Simulation summary

Mn5Si3-type pentatitanium trisilicide was studied in BEEF-vdW, where its net moment equals 0.00 μB per atom.
orthorhombic gadolinium ferrite was studied in r²SCAN+rVV10 (remark: in its own antiferromagnetic order), where its net moment equals 0.00 μB per atom. In the lab, GdFeO3 (Pnma) shows a saturation moment per atom of 0.0098 μB (orthoferrite, in a saturating field, weak ferromagnetic moment of canted antiferromagnet).
orthorhombic GdPd (space group Cmcm) was studied in PBEsol (remark: in its own antiferromagnetic order), where its net moment equals 0.00 μB per atom.
cubic La3Se4 (space group I-43d) was studied in AM05, where its net moment equals 0.00 μB per atom.
Within HSEsol, orthorhombic samarium orthochromite (space group Pnma) (remark: in its own antiferromagnetic order; 4f moments left out) is found to have a net moment of 0.00 μB per atom.
Within vdW-DF2, orthorhombic IrV is found to have a net moment of 0.00 μB per atom.
helvine (Be3Mn4O12SSi3) was studied in r²SCAN+rVV10 (remark: in its own antiferromagnetic order), where its net moment equals 0.00 μB per atom.
Within revPBE+D3, chalcocyanite (cupric sulfate) (remark: in its own antiferromagnetic order) is found to have a net moment of 0.00 μB per atom.
Within r²SCANh, hexagonal GaMnPt is found to have a net moment of 1.42 μB per atom. When GaMnPt (P63/mmc) is measured, the saturation moment per atom is 1.05 μB (Ni2In type, powder, magnetometry).
Within vdW-DF-cx, C15 Zn2Zr (space group Fd-3m) is found to have a net moment of 0.27 μB per atom. Experiment gives it a saturation moment per atom of 0.0567 μB (low temperature).
Within PBEsol, A15 vanadium-gallium is found to have a net moment of 0.07 μB per atom.
B19 TiPd (space group Pmma) was studied in revTPSS, where its net moment equals 0.00 μB per atom.
hexagonal Co3Nb (space group P63mc) was studied in PBEsol, where its net moment equals 0.45 μB per atom. Measurements on Co3Nb (C15, Fd-3m) find a saturation moment per atom of 0.128 μB.
Within LDA, A15 Nb3Sn (space group Pm-3n) is found to have a net moment of 0.00 μB per atom.
Within MS2, antiperovskite CMgNi3 is found to have a net moment of 0.08 μB per atom.
cubic europous fluoride was studied in vdW-DF3-opt2, where its net moment equals 2.33 μB per atom.
Within r²SCAN+D3, TiOCl (space group Pmmn) (remark: in its own antiferromagnetic order) is found to have a net moment of 0.00 μB per atom.
TaNi3 (space group P21/m) was studied in HSE06, where its net moment equals 0.00 μB per atom.
Within HSEsol, 1T-iron diiodide (remark: in its own antiferromagnetic order) is found to have a net moment of 0.00 μB per atom.
Within HSE06+D3, IrSi3 (space group P63mc) is found to have a net moment of 0.00 μB per atom.
Within BEEF-vdW, C15 TaV2 (space group Fd-3m) is found to have a net moment of 0.00 μB per atom.
cubic HfInPd2 (space group Fm-3m) was studied in HSEsol, where its net moment equals 0.00 μB per atom.
A15 triniobium aluminide (space group Pm-3n) was studied in BEEF-vdW, where its net moment equals 0.00 μB per atom.
marcasite iron ditelluride (space group Pnnm) was studied in PBE+U (remark: in its own antiferromagnetic order), where its net moment equals 0.00 μB per atom.